Computed values

The (11-20) surface of TiNb2MoN4 (space group P-6m2) (7.3 Å film) was studied in DFT (PBEsol), where its workfunction equals 3.45 eV.

Pd5Sr (space group P6/mmm) was studied in DFT (r2SCAN), where its a-axis lattice constant equals 5.420 Å and its cell parameter along the c axis equals 4.393 Å. In experiments on it, a = 5.41, c = 4.42 Å (quoted from Pearson's handbooks).

Within RPBE, a (100)-oriented film of Co5Fe2 (~8 Å thick ({310} of the parent cubic lattice)) is found to have a workfunction of 3.71 eV.

KNaSbNbO6 (space group F-43m) was studied in RPBE, where its calculated energy band gap equals 1.57 eV.

Within rev-vdW-DF2, a neutral interstitial oxygen atom in GeBi2Te4 (space group R-3m) (28-atom simulation cell, with respect to the elemental phases) is found to have a defect formation energy of -0.71 eV.

Within WC, a (100) film of MgZn (about 8 Å thick ({11-20} on the underlying hexagonal axes)) is found to have a N(E) within ~0.2 eV of EF of 0.402 states/eV per atom.

A neutral tantalum-site vacancy in Na3TaS4 (sodium tetrathiotantalate) (space group P-43m) (periodic cell with 32 atoms) was studied in DFT (r2SCAN), where its average displacement of first-nearest-neighbor atoms away from the defect site equals -0.471 Å and its largest displacement magnitude among host-lattice atoms equals 0.471 Å.

Within r²SCAN+D4, the wurtzite aluminum arsenide(10-10) surface (10.4-Å-thick slab) is found to have an electron affinity of 3.74 eV. When AlAs (zincblende, F-43m) is measured, the electron affinity is 3.5 eV (298 K).

Within DFT (PBE), MnP-type PdGe (space group Pnma) (remark: doubtful: it includes the strain energy of another functional's geometry) is found to have a heat of formation of -0.43 eV per atom.

A (110)-oriented film of KCl (potassium chloride) (about 11 Å thick, with rubidium in place of the outermost potassium) was studied in PBE0@PBE, where its valence band maximum below the vacuum level equals 6.97 eV.

the MgSb2(010) surface (space group P21/m) (8.1-Å-thick slab) was studied in DFT (PBEsol), where its N(E) within ~0.2 eV of EF equals 0.313 states/eV per atom.

Within DFT (LDA), Nb substituting for W in a sheet of WSe2 (8.33% Nb) is found to have a workfunction of 5.42 eV.